First-principles data

| crystal | space group | system | functional | result | observed |
|---|---|---|---|---|---|
| K2PaF7 (potassium heptafluoroprotactinate(V)) | C2/c | (11-1)-oriented surface | r2SCAN | surface formation energy 0.3 J/m^2 | - |
| barium molybdenum oxide (Ba3MoO6) | P21/c | - | r2SCAN | conduction-band effective mass 0.94 m_e | - |
| Y3AlC | Pm-3m | (110) surface | r2SCAN | WF 2.3 eV | - |
| CsPbI3 (cesium lead iodide) | Pnma | - | HSE06+D3 | atomic volume 43 Å³/atom | volume = 44.39 Å³/atom (293 K, diffraction) |
| Mn2FeCr3O8 | R-3m | temperature: 300 | Boltzmann equation in the hybrid HSE06 | mean frequency-normalised phonon linewidth at room temperature from HSE06 Boltzmann transport 0.86 %; fractional contribution of the wave-like channel to κph at room temperature (BTE, HSE06 force constants) 1.26 % | - |
| O5 S1 Sn1 | Pnma | - | HSE06 | atomic volume 13 Å³/atom | - |
| Ge1 Mg6 O8 | Fm-3m | - | Boltzmann equation in r2SCAN | r2SCAN BTE coherent share of κ_lat at room temperature 4.15 %; highest-to-lowest directional ratio of lattice thermal conductivity κl at room temperature obtained by solving the BTE with r2SCAN force constants 1.00; lattice thermal conductivity along the least conductive direction at room temperature (r2SCAN) 14.9 W/m-K; mean phonon Γ/ω at room temperature (r2SCAN BTE) 1.11 %; Tr(κL)/3 at room temperature from DFT (r2SCAN) and the Boltzmann transport equation 14.85 W/m-K | - |
| Ga2 Se2 Te1 | I41md | (110)-oriented surface | r2SCAN | surface formation energy 0.4 J/m^2 | - |
| Ga2 O7 Si2 | P21/c | - | HSE06 | theoretical smallest direct gap 5.86 eV | - |
| Mg6 S1 Se5 | P31m | - | r2SCAN | net magnetic moment μ 0.0 μB per atom | - |
| CuZn2GaS4 | I-42m | - | an optimally tuned hybrid with spin-orbit coupling | theoretical band gap 3.1 eV | - |
| Ag1 Al1 S1 Se1 | Cc | - | HSE06+D3 | net magnetic moment μ 0.0 μB per atom | - |
| Ba-Pd-Sn compound BaPd5Sn3 | Cmcm | - | r2SCAN | net magnetic moment μ 0.0 μB per atom | - |
| Ca2V2O7 (calcium pyrovanadate) | C2/m | - | r2SCAN | atomic volume 15 Å³/atom | - |
| sellaite (magnesium fluoride) | - | (101)-oriented surface | r2SCAN | surface formation energy 0.9 J/m^2 | - |
| titanium phosphide (Ti3P) | P42/n | (111)-oriented surface | r2SCAN | surface formation energy 2.1 J/m^2 | - |